Simulation summary

| Crystal | Space group | System | expt. | Theory | Remark | Result |
|---|---|---|---|---|---|---|
| CrLa<sub>3</sub>S<sub>6</sub> (001) surface | Pnnm | - | - | r2SCAN | - | γ<sub>surf</sub> 0.84 J/m2 |
| Fe<sub>3</sub>Ge<sub>2</sub>O<sub>8</sub> | C2/m | - | - | r²SCAN+U | - | calculated direct band gap 1.41 eV |
| CoReTb | Cmcm | - | - | r2SCAN | - | atomic volume 17.2 Å^3/atom |
| SnCuIr<sub>3</sub>Ta<sub>3</sub>NaGeSb<sub>2</sub> | R3m | - | - | r2SCAN | - | volumetric mass density 11.65 g cm⁻³; energy above the convex hull of competing phases 30 meV atom⁻¹; cohesive energy 5.69 eV/atom |
| Sn<sub>2</sub>MgO<sub>5</sub> | P-1 | - | - | HSE06 | - | magnetic moment 0.00 μ_B/atom |
| GeO<sub>2</sub> (21-30) surface | P-62c | - | - | r2SCAN | perhaps lowered by a distortion | γ<sub>surf</sub> 1.07 J/m2 |
| TcGe<sub>2</sub> | I4/mmm | - | - | PBEsol | - | ΔE<sub>f</sub> -0.13 eV/atom |
| CdI | P-3m1 | - | - | r²SCAN+rVV10 | - | volumetric mass density 5.36 g cm⁻³; energy above the convex hull of competing phases 57 meV atom⁻¹; cohesive energy 1.87 eV/atom |
| WTi<sub>4</sub>O<sub>11</sub> | Pmm2 | - | - | HSE06 | - | atomic volume 12.1 Å^3/atom |
| BeZnO<sub>2</sub> | I-42d | - | - | r2SCAN | - | direction-averaged CLTE at room temperature (full QHA with r2SCAN) 5.5 ×10⁻⁶ K⁻¹; degree of cancellation of the positive thermal expansivity contribution by negative-γ phonon modes at room temperature (r2SCAN meta-GGA) 4 %; phonon thermal conductivity divided by linear expansion coefficient at room temperature from r2SCAN 4.98 MW/m |
| GaLaN<sub>2</sub> | I-42d | - | - | r2SCAN | - | low-frequency dielectric constant 28.3 |
| Hg2Cd | Pnnm | - | - | r2SCAN | - | ΔE<sub>f</sub> 0.01 eV/atom |
| InSbTe (001) surface | Pnma | - | - | r²SCAN+rVV10 | - | ionisation energy 5.16 eV |
| TiZr<sub>2</sub>Lu<sub>5</sub>N<sub>8</sub> | P-3m1 | - | - | r2SCAN | - | ΔE<sub>f</sub> -1.92 eV/atom |
| CoMg<sub>6</sub>O<sub>8</sub> | Fm-3m | - | - | r²SCAN+U | - | atomic volume 9.7 Å^3/atom |
| PbCoGeO4 | P21 | temperature: 300 | - | Boltzmann equation in r²SCAN+U | - | average frequency-normalised phonon broadening at room temperature at the r2SCAN+U level 4.2 %; proportion of κ<sub>lat</sub> carried by intermode tunnelling at room temperature calculated with r2SCAN+U 34 % |
| SnCs<sub>5</sub>P<sub>3</sub> | Pnma | - | - | r2SCAN | - | electronic contribution to the dielectric constant from r2SCAN 5.51 |
| CdYLa<sub>6</sub> | P-62c | - | - | r2SCAN | - | shear modulus 13 GPa; Young modulus 34 GPa |
| YAg<sub>2</sub>Zn<sub>2</sub>As<sub>3</sub>O<sub>12</sub> (110) surface | I4<sub>1</sub>/acd | - | - | r2SCAN | - | γ<sub>surf</sub> 0.80 J/m2 |
| V<sub>3</sub>MgO<sub>7</sub> | Pmmn | - | - | r²SCAN+U | - | ΔE<sub>f</sub> -2.57 eV/atom |
| Rb<sub>3</sub>O | C2/m | - | - | optB86b-vdW | - | volumetric mass density 2.47 g cm⁻³; energy above the convex hull of competing phases 9 meV atom⁻¹; electronic density of states at the Fermi level N(E<sub>F</sub>) 0.37 per eV per atom |
| SiCF<sub>8</sub> (100) surface | P-43m | - | - | r²SCAN+rVV10 | - | γ<sub>surf</sub> 0.08 J/m2 |
| GaZn<sub>2</sub>Pt<sub>3</sub> (203) surface | P4/mmm | - | - | r²SCAN+rVV10 | - | work function Φ 4.66 eV |
| monoclinic Ga<sub>2</sub>S<sub>3</sub> | - | temperature: 300, bands: hse06, carriers: electrons, doping: 19 | band gap = 3.05 eV (monoclinic, single crystal, 300 K, thermoreflectance) | derived from HSE06 and from r²SCAN's bands fitted to HSE06's (with spin-orbit coupling) | - | calculated band gap with SOC 2.95 eV |
| InMg<sub>2</sub>N | P-3m1 | - | - | PBEsol | - | atomic volume 16.8 Å^3/atom |
| CoFe<sub>5</sub>B<sub>2</sub> (001) surface | Pmmn | - | - | r2SCAN | - | work function Φ 4.29 eV |
| Bi<sub>12</sub>Mg<sub>36</sub>N<sub>11</sub> | P4/mmm | - | - | r2SCAN | - | atomic volume 17.5 Å^3/atom |
| TaTiGdCaO<sub>7</sub> (010) surface | Imma | - | - | r2SCAN | - | γ<sub>surf</sub> 1.50 J/m2 |
| YMgSeS | Cmcm | start: r²SCAN | - | G0W0 from r²SCAN | - | G0W0 electron lifetime at 2 eV 3.5 fs; G₀W₀ IMFP for 2 eV electrons 1.3 nm; G₀W₀ IMFP for 5 eV electrons 0.6 nm |
| SO<sub>2</sub> | Aea2 | - | volume = 18.45 Å³/atom (143 K, diffraction) | r²SCAN+rVV10 | - | atomic volume 17.0 Å^3/atom |
| TlBiHf<sub>2</sub>B<sub>4</sub>O<sub>12</sub> | P-1 | - | - | r2SCAN | - | ΔE<sub>f</sub> -2.65 eV/atom |
| DyCsSb<sub>2</sub>Te<sub>5</sub> | Pnma | - | - | r²SCAN+rVV10 | - | shear modulus 14 GPa; Young modulus 37 GPa |